- ZrAuZnSn (Pmmm): DFT-PBEsol electrical resistivity at 300 K 21 uOhm cm
- rhombohedral ScPt$_{2}$Zn$_{2}$Ga$_{2}$ (R-3m, rhombohedral): DFT (LDA) electronic DOS in a window of about ±0.2 eV centered on the Fermi energy 0.386 states/eV per atom
- monoclinic SrO$_{2}$ (C2/c, monoclinic), (001) biaxial strain, ε = -2.25%: DFT-PBEsol (remark: doubtful: two programs disagree under PBEsol) direction-averaged lattice contribution to the thermal conductivity at 300 K 3.677 W/(m·K), direction-averaged lattice contribution to the thermal conductivity at 300 K with every element isotopically pure 3.682 W/(m·K)
- Al5Sn (Cmmm): SG4 atomic volume 18 A^3/atom
- monoclinic Ag$_{2}$ZnSiO$_{4}$ (Pc, monoclinic), (001) biaxial strain, ε = -1.5%: DFT-HSE06 atomic volume 13 A^3/atom; vs expt.: unstrained Ag2ZnSiO4 (Pc): volume = 12.98 Å³/atom (diffraction)
- CaPd2Sb (R-3m): BEEF-vdW atomic volume 22 A^3/atom
- monoclinic Ca$_{2}$N$_{2}$S (C2/c, monoclinic), uniaxial strain ∥ [010]: +1.6%: TASK calculated VBM–CBM gap 0.0 eV
- monoclinic Ni$_{2}$Cl$_{5}$F$_{3}$ (Cm, monoclinic), lattice fixed to that of Pd$_{2}$Cl$_{5}$F$_{3}$: MACE-MPA-0 (machine-learned potential) lowest optical-branch frequency at the BZ center (negative for an imaginary mode) -31.91 1/cm
- monoclinic Ba$_{6}$S$_{5}$Te (C2/m, monoclinic): SevenNet-0 (machine-learned potential) atomic volume 35 A^3/atom
- rhombohedral SnSb$_{2}$Te$_{4}$ (R-3m, rhombohedral), biaxially strained by +2.4% in the (0001) plane, cell otherwise fixed: r2SCAN+rVV10 lowest optical-branch frequency at the BZ center (negative for an imaginary mode) 20.01 1/cm
- Ga3In2P4Sb (Cm): DFT-HSE06 effective mass of electrons 0.09 m₀
- Cu2SnBr6 (R-3), at 8 GPa: PBEsol+D3(BJ) atomic volume 20 A^3/atom
- orthorhombic Mg$_{2}$Cu$_{3}$PtZn$_{6}$ (Imm2, orthorhombic): DFT-PBEsol heat of formation -0.2 eV per atom
- cubic Nb$_{3}$In (Pm-3n, cubic): optB88-vdW atomic volume 19 A^3/atom; vs expt.: volume = 18.64 Å³/atom (diffraction)
- tetragonal Ba$_{2}$AlNbO$_{6}$ (P4/mmm, tetragonal): DFT-HSE06 calculated VBM–CBM gap 1.8 eV
- orthorhombic PtTiCu$_{2}$ (Cmmm, orthorhombic): HISS lowest optical-branch frequency at the BZ center (negative for an imaginary mode) 105.1 1/cm